Calculated properties

According to PBEsol, Ag incorporated on the Pt sublattice in orthorhombic SnPt₂Sr₅ (Fmmm) (substitution level 1/8) has a D(E) averaged from about 0.4 eV below to about 0.4 eV above EF of 0.591 states/eV per atom.
At the AM05 level, the orthorhombic SnCu₂S₃(100) surface (Cmc2₁) (film thickness 17.0 Å) shows an ionization potential of 4.90 eV. In the lab, SnCu2S3 (Cc) shows an ionisation energy of 5.18 eV (powder, photoemission yield spectroscopy).
According to HSE03, Ba2BiTaO6 (R-3) has a calculated widest DOS gap near the Fermi level EF of 3.409 eV and a calculated electronic gap between occupied and empty levels of 3.409 eV. In experiments on Ba2BiTaO6 (R-3), the band gap is 3.2 eV (film, 40 nm, optical absorption).
At the rVV10 level, Zr substituting for Hf in 1T-HfTe2 (P-3m1) (1 in 9) shows an energy of substitution of -0.25 eV.